With DFT (PBE), we obtain for B1 CTa a volume of 11 Å³/atom. Experimentally, it has a volume of 11.04 Å³/atom (diffraction).
Calculations on rock-salt LaSb with PET-OMAD-S (machine-learned potential) (remark: without LO-TO splitting) yield a highest zone-center phonon frequency of 108 cm-1.
Calculations on C15 HfNi<sub>2</sub> with DFT (PBEsol) yield a volume of 13 Å³/atom. Experiment gives it a volume of 13.72 Å³/atom (diffraction).
With DFT (PBEsol), we obtain for zinc-blende ZnS [F-43m] (+3% uniaxial strain along [001]) a density of 4.175 g/cm³, a mean distance to the nearest neighbour of 2.327 Å, a shortest distance from S to its first shell of neighbours of 2.327 Å, a longest distance from S to its first shell of neighbours of 2.327 Å and a mean transverse strain of -1.100 %. In the lab, unstrained ZnS (sphalerite, F-43m) shows a density of 4.09 g/cm³.
With MACE-MPA-0 (machine-learned potential), we obtain for tetragonal hafnium tantalum carbide HfTaC<sub>2</sub> [P4/mmm] an elastic constant C44 of 211.6 GPa, a Poisson's ratio (Hill average) of 0.216, a longitudinal speed of sound in a polycrystal of 6.863 km/s, a transverse speed of sound in a polycrystal of 4.132 km/s and an elastic Debye temperature of 597.7 K.
Calculations on hexagonal titanium tungsten aluminum carbide TiWAlC [P6<sub>3</sub>mc] with DFT (PBEsol) yield a density of states within about 0.2 eV of the Fermi level of 0.417 states/eV per atom, a shear modulus (Hill average) of 134.3 GPa, a Young's modulus (Hill average) of 325.2 GPa, an elastic constant C11 of 357.5 GPa, an elastic constant C12 of 90.24 GPa and an elastic constant C13 of 115.1 GPa.
Calculations on InSn3 [I4/mmm] with DFT (PBEsol) yield a volume of 26 Å³/atom.
With DFT (r2SCAN), we obtain for rock-salt ZrC [Fm-3m] a phonon-limited resistivity at 300 K of 18 μΩ cm. Measurements on ZrC (Fm-3m) find a resistivity of 68 μΩ cm.